DFT results

According to PBEsol, the molybdenum arsenide MoAs$_2$ (C2/m) (5 GPa) has a bulk modulus of 180 GPa. According to PBEsol, the scandium ruthenium phosphide Sc$_6$RuP$_2$ (P$\bar{6}$2m) has a bulk modulus of 96 GPa. According to PET-OMat-S (machine-learned potential), the indium gallium aluminum antimonide InGa$_4$Al$_2$Sb$_7$ (R3m) has a bulk modulus of 43 GPa. According to PBEsol, CsAgBr2 (P4/mmm) has a bulk modulus of 21 GPa. According to PBEsol, intermetallic NiAl$_2$ (Immm) has a bulk modulus of 134 GPa. According to PET-OMat-S (machine-learned potential), intermetallic Nb$_3$VSn$_2$ (Amm2) has a bulk modulus of 145 GPa. At the AM05 level, the sodium gold telluride NaAuTe (F$\bar{4}$3m) shows a bulk modulus of 48 GPa. According to r2SCAN, the silver aluminum indium oxide Ag$_2$AlInO$_4$ (C2/m) has a bulk modulus of 145 GPa. According to MACE-MPA-0 (machine-learned potential), Ba2MgInAu4Zn4 (C2/m) has a bulk modulus of 48 GPa. According to PBEsol, Li$_3$BrICl (Cc) has a bulk modulus of 20 GPa. At the PBEsol level, V2RhSi2 (P4/mbm) shows a bulk modulus of 208 GPa. According to HSE06, FrKTiCl6 (F-43m) has a bulk modulus of 10 GPa. At the PBEsol level, the vanadium nickel carbide VNiC (P$\bar{6}$2m) shows a bulk modulus of 316 GPa. At the PET-MAD-S 1.6 (machine-learned potential) level, BeSnPAs (I2$_1$2$_1$2$_1$) shows a bulk modulus of 68 GPa. According to r2SCAN, marcasite FeTe$_2$ (3 GPa) has a bulk modulus of 112 GPa. At the HSE06 level, the strontium nickel zinc nitride Sr$_2$NiZnN (P4/mmm) shows a bulk modulus of 58 GPa. At the PBEsol level, the gallium indium aluminum nitride Ga$_4$InAl$_2$N$_7$ (R3m) shows a bulk modulus of 231 GPa. According to SevenNet-l3i5 (machine-learned potential), the beryllium mercury zinc sulfide Be$_2$HgZnS$_4$ (Cm) has a bulk modulus of 73 GPa. At the HSE06+D3(BJ) level, Sb$_4$Se$_3$ (Pnma) shows a bulk modulus of 18 GPa. According to r2SCAN, alpha-Ga2O3 (R-3c) has a bulk modulus of 233 GPa. When Ga2O3 (R-3c) is measured, the bulk modulus is 220 GPa (powder, synchrotron X-ray diffraction in a diamond-anvil cell). According to MACE-MPA-0 (machine-learned potential), the hafnium tin zirconium oxide HfSn$_3$Zr$_4$O$_2$ (Fmmm) has a bulk modulus of 94 GPa. At the PET-MAD-S 1.6+D3(BJ) (machine-learned potential) level, Sc4In2AlN7 (R3m) shows a bulk modulus of 213 GPa. At the PBEsol level, Mg$_5$ZnSSe$_2$Te$_3$ (Pm) shows a bulk modulus of 43 GPa. According to HSE06, intermetallic Y$_3$LuAl$_4$ (Im$\bar{3}$m) has a bulk modulus of 64 GPa. At the PET-OMAD-S (machine-learned potential) level, La$_6$P$_2$SeS$_3$ (C2) shows a bulk modulus of 74 GPa. According to PET-MAD-S 1.6 (machine-learned potential), NbAsS (Immm) has a bulk modulus of 115 GPa. According to PET-OMAD-S (machine-learned potential), Au4SnPbSb4 (C2/m) has a bulk modulus of 75 GPa. At the HSE06 level, intermetallic ZrIn$_2$Al (I4/mmm) shows a bulk modulus of 93 GPa. According to PBEsol, intermetallic Ca$_4$Ru (Pm$\bar{3}$m) has a bulk modulus of 29 GPa. At the PBEsol level, intermetallic HfZrPt$_4$Ni$_2$ (I4/mmm) shows a bulk modulus of 235 GPa. At the PET-MAD-S 1.6 (machine-learned potential) level, RbKCdO2 (I4mm) shows a bulk modulus of 32 GPa. At the PET-MAD-S 1.6 (machine-learned potential) level, Ta2GaTiC4 (P2/m) shows a bulk modulus of 273 GPa.